Computed values

Calculations on anatase-type ZrO2 (I41/amd) (at 8 GPa) with HSE06+BSE yield a binding energy of the first direct exciton of 0.533 eV and a refractive index at λ = 589 nm from the Bethe–Salpeter equation of 2.145. When ZrO2 (phase not stated) at ambient pressure is measured, the refractive index is 2.19 (average index).
Calculations on rhombohedral BiCa2O6Sc (R3, rhombohedral) ([0001]–[11-20] shear strain: +1.12%) with G0W0+BSE yield a binding energy of the first direct exciton of 0.914 eV, a lowest optically allowed excitonic transition energy of 3.879 eV and a refractive index at λ = 589 nm from the Bethe–Salpeter equation of 2.089.
Calculations on tetragonal BiCsK2O4 (I-42m, tetragonal) (at p = 5 GPa) with HSE06+BSE yield a binding energy of the first direct exciton of 1.915 eV and a lowest optically allowed excitonic transition energy of 2.107 eV.
With HSE06+BSE, we obtain for trigonal F2O6P2Ti (P-3m1, trigonal) ((0001) plane strained biaxially by +1.5%) a binding energy of the first direct exciton of 1.387 eV, a lowest optically allowed excitonic transition energy of 3.136 eV and a refractive index at λ = 589 nm from the Bethe–Salpeter equation of 1.869.
With HSE06+BSE, we obtain for Sr2LaTaO6 (R-3) (remark: doubtful) a binding energy of the first direct exciton of 0.778 eV, a lowest optically allowed excitonic transition energy of 4.854 eV and a refractive index at λ = 589 nm from the Bethe–Salpeter equation of 2.135.
Calculations on cubic InMg4NbO8 (F-43m, cubic) with HSE06+BSE yield a binding energy of the first direct exciton of 0.642 eV and a refractive index at λ = 589 nm from the Bethe–Salpeter equation of 1.977.
Calculations on tetragonal TiSiO4 (titanium orthosilicate) (I41/amd, tetragonal) with HSE06+BSE yield a binding energy of the first direct exciton of 0.464 eV, a lowest optically allowed excitonic transition energy of 4.044 eV and a refractive index at λ = 589 nm from the Bethe–Salpeter equation of 2.383.
With HSE06+BSE, we obtain for Fr2NaGaCl5F (I4mm) (+5.4% shear strain between [110] and [001]) a binding energy of the first direct exciton of 0.909 eV, a lowest optically allowed excitonic transition energy of 3.506 eV and a refractive index at λ = 589 nm from the Bethe–Salpeter equation of 1.873.
With HSE06+BSE, we obtain for rhombohedral potassium niobate (under uniaxial strain of +1% in the [1-100] direction) (remark: doubtful: the cells may differ in a second way, such as a distortion that only some of them made, so their differences needn't come from the stated change) a binding energy of the first direct exciton of 0.582 eV and a lowest optically allowed excitonic transition energy of 3.904 eV.
With HSE06+BSE, we obtain for monoclinic LaTaO4 (lanthanum tantalate) (P2/c, monoclinic) (remark: doubtful) a binding energy of the first direct exciton of 1.090 eV, a lowest optically allowed excitonic transition energy of 5.167 eV and a refractive index at λ = 589 nm from the Bethe–Salpeter equation of 2.107.
Calculations on rhombohedral C2GaKO6 (R-3, rhombohedral) with HSE06+BSE yield a binding energy of the first direct exciton of 2.486 eV, a lowest optically allowed excitonic transition energy of 5.319 eV and a refractive index at λ = 589 nm from the Bethe–Salpeter equation of 1.742.
Calculations on monoclinic Ag2CsKO4 (C2, monoclinic) ((001) plane strained biaxially by -1%) with HSE06+BSE yield a binding energy of the first direct exciton of 2.063 eV and a lowest optically allowed excitonic transition energy of 2.304 eV.
With HSE06+BSE, we obtain for β-BaHfO8P2 ((0001) plane strained biaxially by +1.5%) a binding energy of the first direct exciton of 1.008 eV and a refractive index at λ = 589 nm from the Bethe–Salpeter equation of 1.792.
With HSE06+BSE, we obtain for rhombohedral Br2HK (R-3m, rhombohedral) (under uniaxial strain of -3.6% in the [1-100] direction) a binding energy of the first direct exciton of 1.236 eV, a lowest optically allowed excitonic transition energy of 4.373 eV and a refractive index at λ = 589 nm from the Bethe–Salpeter equation of 1.801.
Calculations on rhombohedral O12WY6 (R-3, rhombohedral) (under uniaxial strain of +2.4% in the [0001] direction) with HSE06+BSE yield a binding energy of the first direct exciton of 1.137 eV, a lowest optically allowed excitonic transition energy of 4.126 eV and a refractive index at λ = 589 nm from the Bethe–Salpeter equation of 2.151.
With HSE06+BSE, we obtain for monoclinic CaHf2O7Zr (C2, monoclinic) ((001) plane strained biaxially by -1%) a binding energy of the first direct exciton of 0.981 eV, a lowest optically allowed excitonic transition energy of 5.479 eV and a refractive index at λ = 589 nm from the Bethe–Salpeter equation of 2.015.
Calculations on BaZrV2O8 (P-3m1) with HSE06+BSE yield a binding energy of the first direct exciton of 1.162 eV, a lowest optically allowed excitonic transition energy of 3.598 eV and a refractive index at λ = 589 nm from the Bethe–Salpeter equation of 2.063.
With HSE06+BSE, we obtain for Ca3P2O8 (C2/m) a binding energy of the first direct exciton of 0.825 eV and a refractive index at λ = 589 nm from the Bethe–Salpeter equation of 1.816. As measured, Ca3P2O8 (β (whitlockite), R3c) has a refractive index of 1.629 (at 589 nm).
With HSE06+BSE, we obtain for Zn2MoO5 (C2) (at 6 GPa) a binding energy of the first direct exciton of 0.884 eV, a lowest optically allowed excitonic transition energy of 3.001 eV and a refractive index at λ = 589 nm from the Bethe–Salpeter equation of 2.421.
With HSE06+BSE, we obtain for LiF (lithium fluoride) (biaxially strained by +1.6% in the (110) plane, cell otherwise fixed) a binding energy of the first direct exciton of 2.113 eV, a lowest optically allowed excitonic transition energy of 9.027 eV and a refractive index at λ = 589 nm from the Bethe–Salpeter equation of 1.478. As measured, unstrained LiF (Fm-3m) has an exciton binding of 1.6 eV (an estimate from experimental data aided by calculation) and a refractive index of 1.394.
Calculations on beta-oxalic acid (at p = 2 GPa) with G0W0+BSE yield a binding energy of the first direct exciton of 2.747 eV, a lowest optically allowed excitonic transition energy of 6.173 eV and a refractive index at λ = 589 nm from the Bethe–Salpeter equation of 1.625.
Calculations on BaTiAs2O8 (C2/m) with G0W0+BSE yield a binding energy of the first direct exciton of 1.196 eV and a refractive index at λ = 589 nm from the Bethe–Salpeter equation of 1.859.
With HSE06+BSE, we obtain for rhombohedral Al6O12W (R-3, rhombohedral) a binding energy of the first direct exciton of 1.409 eV, a lowest optically allowed excitonic transition energy of 4.003 eV and a refractive index at λ = 589 nm from the Bethe–Salpeter equation of 2.123.
With HSE06+BSE, we obtain for CsAuO2 (C2/m) a binding energy of the first direct exciton of 1.743 eV.